- Al3AuO6 (P-1): HSE06 hybrid DFT calculated band gap Eg 3.44 eV
- Zr2Ti2Zn (Cmmm): HSE06 hybrid DFT calculated band gap Eg 0.00 eV
- uranium zinc germanide (UZn₂Ge₂) (No. 139): HSE06 hybrid DFT calculated band gap Eg 0.00 eV
- platinum tantalum niobium telluride (PtTaNbTe₆) (No. 8): optB86b-vdW calculated band gap Eg 0.00 eV
- MnNi10 (C2/m), +1.2% uniaxial strain along [010]: DFT (PBEsol) calculated band gap Eg 0.00 eV
- intermetallic Pt₅Sn₂ (No. 123): HISS calculated band gap Eg 0.00 eV
- intermetallic Zr₃W₂ (No. 139): HSE03 calculated band gap Eg 0.00 eV
- F1 Lu1 Te1 (No. 2), in the unit cell of InTeF: rev-vdW-DF2 calculated band gap Eg 1.80 eV
- intermetallic Ni₂MnGa (No. 139): N12 calculated band gap Eg 0.00 eV [expt.: Ni2MnGa (phase not stated): band gap = 0 eV (metallic, no gap)]
- Cd6 S1 Se2 Te3 (No. 25): N12 calculated band gap Eg 0.51 eV
- intermetallic La₂Rh₄CuBi₃ (No. 115): HSE06 hybrid DFT calculated band gap Eg 0.00 eV
- silver silicide (Ag₆Si) (No. 166): HSE06 hybrid DFT calculated band gap Eg 0.00 eV
- C₁₆H₁₁ClO (No. 1): DFT-LDA calculated band gap Eg 2.14 eV
- A15 Mo3Si (Pm-3n), -3% biaxial strain in the (001) plane: DFT-LDA calculated band gap Eg 0.00 eV [expt.: unstrained Mo3Si (Pm-3n): band gap = 0 eV (a metal, no gap)]
- O7 Si1 Sr3 Ti1 (No. 107): HSE06 hybrid DFT calculated band gap Eg 3.21 eV
- C₂H₈N₂ (No. 14), at 2 GPa: TASK calculated band gap Eg 6.51 eV